First-principles data

Within r²SCAN, ZrHfN2 (P-6m2) is found to have a calculated energy gap of 0.00 eV.
ordered AlP0.25As0.75 (Pmm2) was studied in HSE06, where its calculated energy gap equals 1.99 eV.
Within PBEsol, Nb2Ni4Al3Ge3 (I4/mmm) (at 20 GPa) is found to have a calculated energy gap of 0.00 eV.
K2LaO4Y (P2/m) (applied [010]–[001] shear of +3.38%) was studied in BLYP, where its calculated energy gap equals 3.70 eV.
Ba2NaSr (Pmmm) was studied in HSE06 (remark: doubtful: it relaxed to a cell whose proportions differ from the given one's by over 8%), where its calculated energy gap equals 0.00 eV.
Within DD-PBE0, Li3TaO4 (C2/m) (-2% biaxial strain in the (001) plane) is found to have a calculated energy gap of 4.53 eV. When unstrained Li3TaO4 (alloy, Fm-3m) is measured, the band gap is 4.65 eV.
Within LDA, Au3Cl4Cu (I-42m) is found to have a calculated energy gap of 0.00 eV.
Within HSE06, CaPtO3 (Cmcm) is found to have a calculated energy gap of 3.02 eV.
Within WC, Al2GaIn2N5 (Cm) is found to have a calculated energy gap of 1.26 eV.
Within HSE06, Mg2S3SeZn2 (P3m1) (with the lattice vectors of Cd2Zn2S3Se) is found to have a calculated energy gap of 2.98 eV.
Within PBEsol, In7PAs6 (R3m) (at 8 GPa) is found to have a calculated energy gap of 0.25 eV.
tetragonal rutile tin dioxide (under biaxial strain of +3.6% in the (110) plane, other dimensions fixed) was studied in HSE06, where its calculated energy gap equals 1.97 eV. Experiment gives unstrained SnO2 (rutile, P42/mnm) a band gap of 3.6 eV (single crystal).
Within GLLB-SC, wurtzite MgTe (P63mc) (at 3 GPa) is found to have a calculated energy gap of 4.89 eV. Experimentally, MgTe (β, wurtzite, P63mc) at ambient pressure has a band gap of 3.49 eV (direct).
Ba2Mn2O8Sr (R-3m) was studied in HSE12, where its calculated energy gap equals 4.04 eV.
Within TASK, AlMgO4Sc (R3m) is found to have a calculated energy gap of 5.77 eV.
Cs5CuO2Te (P4/mmm) was studied in TPSSh, where its calculated energy gap equals 1.75 eV.
Ca2PdPt3 (R-3m) was studied in HSE06, where its calculated energy gap equals 0.00 eV.
Ba2CaZn3O3S3 (R3) was studied in optPBE-vdW, where its calculated energy gap equals 2.37 eV.
WVSiGe3 (Cm) was studied in HISS+SOC, where its calculated energy gap equals 0.00 eV.
ordered In0.4Al0.6Sb (I-4m2) (under an applied pressure of 1 GPa) was studied in r2SCAN+D3(BJ), where its calculated energy gap equals 1.24 eV.
calcite lutetium borate was studied in r²SCAN, where its calculated energy gap equals 5.72 eV.
Within LDA (VWN), cubic calcium ferrate(IV) is found to have a calculated energy gap of 0.00 eV.
K2Li3I5 (C2/m) (+3.6% shear strain between [001] and [010]) was studied in AM05, where its calculated energy gap equals 3.94 eV.
Within r²SCAN, Au4AgSn3 (Pmm2) (-1% uniaxial strain along [001]) is found to have a calculated energy gap of 0.00 eV.